La4Sb3 (space group I-43d, No. 220) / GGA-PBE / magnetic moment 0.00 μB per atom
ZrTiO4 (space group I41/a) / HSE / calculated band gap 4.89 eV; vs measured: ZrTiO4 (alloy, Pbcn): band gap 3.65 eV (diffuse reflectance at room temperature)
Sr3FeO5 (space group P-1) / r2SCAN+U / volume 14.9 Å³ per atom
Sr3CrO5 (space group P4/mmm, No. 123) / r2SCAN+U / density 5.18 g/cm³ / energy above competing phases 8 meV/atom
Rb2Fe2O5 (space group C2/m, No. 12) / r2SCAN+U / density 4.46 g/cm³ / energy above competing phases 119 meV/atom
TaFe3 (space group P4/mmm, No. 123) / r²SCAN / magnetic moment 1.24 μB per atom
Na3BiO4 (space group C2/m) / r²SCAN / bulk modulus 72 GPa
UOCl3 (space group P42/mnm, No. 136) / r2SCAN+rVV10 / magnetic moment 0.00 μB per atom